Simulation summary

Q: What does HISS give for Cd3Hg2SeTe4 in R3m (biaxially strained by -0.8% in the (10-10) plane)?
A: The calculated band gap is 0.96 eV.

Task: estimate the N12 result for RhSn2 in Fm-3m (+2% biaxial strain in the (001) plane).
Answer: volume 21.5 Å³ per atom
As measured, unstrained RhSn2 (I4/mcm) has a volume of 19.25 Å³/atom (diffraction).

Task: estimate the PBEsol result for Mg2AgGaTe4 in I-42m.
Answer: hole mass (harmonic mean over directions) 0.292 m_e, shear modulus (Hill average) 13.77 GPa, Young's modulus (Hill average) 37.22 GPa, elastic constant C11 53.46 GPa and elastic constant C12 36.63 GPa

Q: What does HSE06 give for VWSb4 in Cm?
A: The calculated band gap is 0.00 eV.